Computed values

| compound | space group | system | functional | remark | result | expt. |
|---|---|---|---|---|---|---|
| AlRuLa₂O₆ | P4/mmm | - | MACE-MPA-0 (machine-learned potential) | without LO-TO splitting | maximum zone-center phonon frequency (no LO-TO splitting) 735 cm^-1 | - |
| Li2NbAsO6 | R3 | +3% uniaxial strain along [0001], other dimensions held | HSE06@PBE | - | calculated band gap 4.75 eV | - |
| HfTiO4 | Pc | +1% biaxial strain in the (001) plane | GGA-PBE | - | volume 11.1 Å³/atom | - |
| In3CuSn | Cm | - | LDA | - | volume 22.1 Å³/atom | - |
| IrMo₃ | Pmm2 | - | LDA | - | mean density of states in a window of roughly ±0.2 eV centred on E_F 1.073 states/eV per atom | - |
| ScGeSbTe₄ | I-4m2 | - | LDA | - | volume 28.9 Å³/atom | - |
| Ti₂SrPbO₆ | P4mm | in the unit cell of BaSrTi₂O₆ | r²SCAN | doubtful | conduction-band effective mass 0.74 m_0 | - |
| CoFeGeSi | P2₁ | biaxial ε_∥ = +0.5%, (001) plane | GGA-PBE | - | longest center-to-vertex distance in the Si coordination polyhedron 2.879 angstrom; strain component in the direction normal to (001) -0.416 % | - |
| AlTiBi₂O₆ | Amm2 | -2% [010] uniaxial strain | SevenNet-0 (machine-learned potential) | - | total energy per atom referenced to zero strain 2.474 meV per atom; uniaxial tensile stress (negative in compression) -3.220 GPa | - |
| MnCdSe₂ | P-3m1 | - | r²SCAN | not the ground state | largest on-site spin moment 4.436 μ_B | - |
| SnCu₂Au | Amm2 | biaxial ε_∥ = +0.5%, (001) plane | GGA-PBE | - | unit-cell edge length a 4.374 angstrom; unit-cell parameter b 5.977 angstrom; lattice parameter c 10.14 angstrom; mass per unit volume 11.09 g/cc; mean nearest-neighbour distance 2.718 angstrom; shortest Sn–X distance (X in the first shell) 2.772 angstrom | - |
| SnCdSe2 | P4/mmm | - | GGA-PBE | - | mean density of states in a window of roughly ±0.2 eV centred on E_F 0.198 states/eV per atom | - |
| Pd₂FeMn | P4/mmm | - | PET-OMat-S (machine-learned potential) | not the ground state | G_VRH 47.70 GPa; E_VRH 127.0 GPa; elastic modulus C11 156.1 GPa; elastic modulus C12 88.23 GPa; elastic modulus C13 121.5 GPa; elastic modulus C33 178.9 GPa | - |
| zinc tin trioxide (ZnSnO₃) | R3c | +1.5% [0001] uniaxial strain | rigid-ion Morse (force field) | - | volume 11.1 Å³/atom | - |
| ε-elemental iron | - | -3% [11-20] uniaxial strain | PET-OMAD-S (machine-learned potential) | without LO-TO splitting | maximum zone-center phonon frequency (no LO-TO splitting) 288 cm^-1 | - |
| elemental antimony (Sb) | P6/mmm | - | PET-OMAD-S (machine-learned potential) | - | volume 28.1 Å³/atom | Sb (R-3m): volume = 29.99 Å³/atom (78 K, diffraction) |
| copper diiodide (CuI₂) | P4/mmm | - | GFN1-xTB (tight binding) | - | mean density of states in a window of roughly ±0.2 eV centred on E_F 0.469 states/eV per atom; average Fermi velocity 6.790 10⁵ m/s; elastic modulus C11 135.4 GPa; elastic modulus C12 45.87 GPa; elastic modulus C13 1.06 GPa; elastic modulus C33 18.80 GPa | - |
| Al2PAs | R3m | +2.25% biaxial strain in the (11-20) plane | GGA-PBEsol | - | strain component in the direction normal to (11-20) -1.312 % | - |
| Sn₃MgO₄ | P4mm | - | r²SCAN | - | calculated smallest direct gap 2.002 eV | - |
| B3N2P | C2/m | - | rev-vdW-DF2 | - | formation energy from the elements -0.58 eV per atom | - |
| Cd₃BeSe₂Te₂ | P3m1 | - | SevenNet-0 (machine-learned potential) | without LO-TO splitting | maximum zone-center phonon frequency (no LO-TO splitting) 458 cm^-1 | - |
| LiNbO3-type magnesium metasilicate | - | +3% [0001] uniaxial strain | rigid-ion Morse (force field) | - | volume 9.1 Å³/atom | unstrained MgSiO3 (Pbca): volume = 10.43 Å³/atom (diffraction) |
| B₄Sb₂AsP | P-42m | - | GGA-PBE | - | elastic modulus C13 62.46 GPa; elastic modulus C33 235.2 GPa; elastic modulus C44 120.3 GPa; Poisson's ratio (Voigt–Reuss–Hill average) 0.159; empirically estimated Vickers hardness 15.72 GPa; isotropic aggregate V_P 6.975 km s⁻¹ | - |
| Cu₄OS | P-43m | - | rSCAN | - | directionally averaged hole effective mass (harmonic mean) 0.409 m_0 | - |